* Al2BPAs2(11-20) (space group #156), d_slab = 9.4 Å: HISS+SOC calculated minimum direct band gap 1.493 eV
* LiAlSe2 (space group I-42d): r²SCAN calculated minimum direct band gap 3.540 eV [observed: LiAlSe2 (Pna21): band gap = 3.6 eV (powder, optical band gap)]
* SnGeO3 (space group #14), two-dimensional crystal, 1L: HSE06 calculated minimum direct band gap 3.395 eV, hole eff. mass (directional harmonic avg.) 0.936 m_e
* Rb2CdSnCl6(10-10) (space group #148), d_slab = 6.6 Å: HSE06 calculated minimum direct band gap 3.623 eV
* RbNbAsO5Cl(100) (space group #129), d_slab = 13.4 Å: HSE06 calculated minimum direct band gap 4.844 eV
* ordered Ba0.25Sr0.75S(110) (space group #123), d_slab = 12.2 Å: HISS calculated minimum direct band gap 3.715 eV
* Li2ZrO3 (space group Cmmm), (100) surface, 8.4 Å film: HSE06 calculated minimum direct band gap 5.614 eV [observed: bulk Li2ZrO3 (C2/c): smallest direct gap = 5.5 eV (powder, UV-vis diffuse reflectance)]
* YSiO (space group R-3m), (11-20) surface, 7.5 Å film: HISS calculated minimum direct band gap 0.330 eV
* PbSnSSe (space group P21/m), (010) surface, 4.2 Å film: HSE06 calculated minimum direct band gap 2.122 eV
* SrSn2Se3, (010) film, about 11 Å thick (on the ordered crystal's own axes), with S for the outermost Se: optB88-vdW calculated minimum direct band gap 1.086 eV
* NH4At (space group #215): HISS calculated minimum direct band gap 3.906 eV
* RaCd2Sb2(11-20) (space group #164), d_slab = 12.0 Å: HSE06 calculated minimum direct band gap 0.883 eV